formula; space group; case; functional; paramagnetic DMFT band gap [eV]; maximum single-axis long-lived local moment of the paramagnetic phase from DMFT [μB]; maximum DMFT instantaneous local moment √⟨m_z²⟩ [μB]; experiment
NiLiO2; I4_1/a; u: 9.8, double counting: following, kelvin: 600; PBEsol+DMFT at 600 K with U = 9.8 eV, paramagnetic; 0.3; 1.0; 1.37; NiLiO2 (R-3m): band gap = 0.4 eV (powder)